optB88-vdW run on rhombohedral Pb₂TeI₂ (R3̄m) finished: cell volume per atom = 41.4 Å3/atom
WC run on trigonal NaTlCu₂Te₂ (P3̄m1) finished: cell volume per atom = 25.1 Å3/atom
TPSS run on rhombohedral MgCdZnTe₃ (R3m) finished: cell volume per atom = 33.1 Å3/atom
PET-MAD-S 1.6 (machine-learned potential) run on trigonal CdSe (P3₁21) finished: cell volume per atom = 25.5 Å3/atom; vs expt.: CdSe (P63mc): volume = 28.05 Å³/atom (diffraction)
PET-OMAD-S (machine-learned potential) run on tetragonal Ta₈Al (I4/mmm), -0.5% biaxial strain in the (001) plane finished: cell volume per atom = 17.4 Å3/atom
SevenNet-l3i5 (machine-learned potential) run on orthorhombic LaYOs₂Ge₂Si₄ (Amm2) finished: cell volume per atom = 18.7 Å3/atom
DFT-r2SCAN run on trigonal Ti₂AgAl₃ (P3m1) finished: cell volume per atom = 16.7 Å3/atom
DFT-HSE06 run on monoclinic SrC₂ (C2/m) finished: cell volume per atom = 19.3 Å3/atom; vs expt.: SrC2 (I4/mmm): volume = 19.09 Å³/atom (diffraction)
DFT-r2SCAN run on emplectite CuBiS₂, -2.4% uniaxial strain along [001] finished: cell volume per atom = 21.8 Å3/atom; vs expt.: unstrained CuBiS2 (Pnma): volume = 21.81 Å³/atom (diffraction)
r²SCAN+D3(BJ)-ATM run on tetragonal YZr₅Al₄ (P4/mmm) finished: cell volume per atom = 20.5 Å3/atom
PET-MAD-S 1.6 (machine-learned potential) run on TiTaWAl (Pmmm) finished: cell volume per atom = 16.3 Å3/atom
DFT-PBEsol run on rhombohedral BaTiO₃ (R3m), +0.8% biaxial strain in the (11-20) plane finished: cell volume per atom = 12.9 Å3/atom; vs expt.: unstrained BaTiO3 (R3m): volume = 12.83 Å³/atom (diffraction)
MACE-MPA-0 (machine-learned potential) run on InBNAs (R3m) finished: cell volume per atom = 15.4 Å3/atom
DFT-r2SCAN run on monoclinic Ba₂SrTl₂AsP₃ (Cm) finished: cell volume per atom = 29.3 Å3/atom
DFT-HSE06 run on La2Ga2TeSe3 (Pm) finished: cell volume per atom = 25.8 Å3/atom
DFT-PBEsol run on triclinic Mg₅ZnS₂Se₂Te₂ (P1) finished: cell volume per atom = 26.3 Å3/atom